Computed values

compound & space group & case & method & remark & result & measured \\
\hline
L10 NiFe & P4/mmm & -1.5% biaxial strain parallel to (100) & WC & - & magnetic moment per atom 1.5 μB per atom & unstrained Fe0.5Ni0.5 (alloy, Fm-3m): saturation moment per atom = 1.65 μB (magnetisation) \\
NiIn2 & Fm-3m & - & PET-OMat-S (machine-learned potential) & - & speed of sound (longitudinal, polycrystalline) 3.801 km/s; S-wave velocity of the polycrystalline material 1.954 km/s; Θ$_D$ (elastic) 239.4 K & - \\
tetragonal TaP$_4$ & P4/mmm & - & DFT (LDA) & - & mean density of states in a window of roughly ±0.4 eV centred on E$_F$ 0.379 states/eV per atom & - \\
α-caesium tin bromide & - & - & PBE+D3(BJ) & - & calculated E$_{gap}$ 0.3 eV & - \\
wurtzite cadmium(II) selenide & P6$_3$mc & - & SCAN & - & calculated direct gap E$_g$,dir 0.986 eV & band gap = 1.7 eV (300 K) \\
monoclinic HfSnSi$_2$O$_8$ & Pm & +3% biaxial strain parallel to (001) & DFT-PBEsol & - & lattice parameter a 4.581 Å; b-axis lattice constant 3.054 Å; c-axis length 8.823 Å; density ρ 6.475 g/cc; mean nearest-neighbor separation 1.869 Å; shortest Si nearest-neighbour distance 1.749 Å & - \\
hexagonal PdCd & P$\bar{6}$m2 & - & revPBE & - & mean density of states in a window of roughly ±0.2 eV centred on E$_F$ 0.393 states/eV per atom; average electron speed at the Fermi level 8.129 10⁵ m/s; G$_H$ 23.78 GPa; E$_{VRH}$ 65.53 GPa; C11 96.33 GPa; C12 73.86 GPa & - \\
rhombohedral Ti$_3$TaCo$_8$ & R3m & - & revPBE & - & calculated E$_{gap}$ 0.0 eV & - \\
tetragonal FePd$_3$PtNi$_3$ & P$\bar{4}$m2 & - & DFT-PBEsol & - & calculated E$_{gap}$ 0.0 eV & - \\
cubic PbHfO3 & Pm-3m & - & HSE06@PBE & - & calculated E$_{gap}$ 3.5 eV & PbHfO3 (perovskite, Pbam): band gap = 3.4 eV (optical measurement) \\
tetragonal NiMn & P4/mmm & -0.75% [001] uniaxial strain & DFT-PBEsol & - & magnetic moment per atom 0.0 μB per atom & - \\
orthorhombic CaCr$_2$CGe & Cmcm & - & DFT-PBE & - & magnetic moment per atom 0.0 μB per atom & - \\
rhombohedral ordered In$_{0.5}$Ga$_{0.5}$P$_{0.5}$Sb$_{0.5}$ & R3m & - & MACE-MPA-0 (machine-learned potential) & without LO-TO splitting & top zone-centre optical mode 318 cm^-1 & - \\
C15 CaPt$_2$ & Fd$\bar{3}$m & - & CHGNet 0.3.0 (machine-learned potential) & without LO-TO splitting & top zone-centre optical mode 174 cm^-1 & - \\
cubic Pd$_3$Ga$_7$ & Im$\bar{3}$m & - & vdW-DF-C09 & - & mean density of states in a window of roughly ±0.4 eV centred on E$_F$ 0.237 states/eV per atom & - \\
orthorhombic YMnGe$_3$ & Cmmm & - & DFT-PBE & - & maximum local spin moment 2.160 μ_B & - \\
tetragonal CuMnSb & I$\bar{4}$m2 & -1% biaxial strain parallel to (001) & DFT-PBE & - & magnetic moment per atom 0.0 μB per atom & - \\
rhombohedral ordered Mg$_2$Si$_{0.5}$Ge$_{0.5}$ & R$\bar{3}$m & - & DFT-PBE & - & lowest zone-centre optic mode frequency (negative when imaginary) 98.16 cm^-1 & - \\
tetragonal Sr$_2$HfSnO$_6$ & P4/mmm & - & DFT-PBE & - & conduction-band effective mass 0.31 m_0 & - \\
tetragonal Ba$_2$ScGaO$_4$F$_2$ & I4/mmm & +0.5% biaxial strain parallel to (110) & MACE-MPA-0 (machine-learned potential) & - & volume per atom 14 Å3/atom & - \\
InGa2AlO6 & R3 & -1.5% biaxial strain in the (0001) plane & WC & - & calculated E$_{gap}$ 2.5 eV & - \\
tetragonal ScTiN$_2$ & P4/mmm & - & DFT-PBEsol & - & E$_{form}$ -2.0 eV atom⁻¹ & - \\
Li2TaPO6 & R-3 & - & PET-OMat-S (machine-learned potential) & - & G$_H$ 126.1 GPa; E$_{VRH}$ 306.9 GPa; C11 334.7 GPa; C12 53.47 GPa; C13 134.0 GPa; C33 325.1 GPa & - \\
monoclinic HfWO$_4$ & P2$_1$/c & - & DFT (LDA) & - & lattice parameter a 5.662 Å; b-axis lattice constant 4.805 Å; c-axis length 5.696 Å; density ρ 10.19 g/cc; mean nearest-neighbor separation 1.996 Å; angle β between the conventional lattice vectors a and c 116.3 ° & - \\